First-principles data

Task: estimate the GGA-PBE result for TaOs [#221].
Answer: volume 16.2 Å³/atom

Task: estimate the r²SCAN+rVV10 result for Tl₃Bi₂O₄Cl₃ [#123].
Answer: volume 20.2 Å³/atom

When PdSn4 (Ccce) is measured, the volume is 23.55 Å³/atom (diffraction).
Task: estimate the GGA-PBE result for PdSn₄ [#68].
Answer: volume 24.9 Å³/atom

Measurements on Na2UF6 (P3) find a volume of 13.01 Å³/atom (diffraction).
Task: estimate the r²SCAN+U result for Na₂UF₆ [#14].
Answer: volume 15.8 Å³/atom

Task: estimate the r²SCAN result for Rb₄CoH₆ [#229].
Answer: volume 24.1 Å³/atom

Task: estimate the r²SCAN+rVV10 result for La₂InTe₄ [#122].
Answer: volume 32.4 Å³/atom

Task: estimate the r²SCAN result for ScCoAs [#62] (no spin).
Answer: volume 14.8 Å³/atom

Task: estimate the r²SCAN result for La2TcO5 [P21/m].
Answer: volume 16.6 Å³/atom

Q: What does r²SCAN+U+rVV10 give for VTcCl₆ [#163]?
A: The volume is 22.7 Å³/atom.

Task: estimate the r²SCAN+U result for Li₂Co₂(SO₄)₃ [#82].
Answer: volume 13.3 Å³/atom

Q: What does vdW-DF-cx give for Hg₃TeI [#12]?
A: The volume is 32.7 Å³/atom.

Q: What does r²SCAN give for K₂BaBr₆ [#123]?
A: The volume is 34.5 Å³/atom.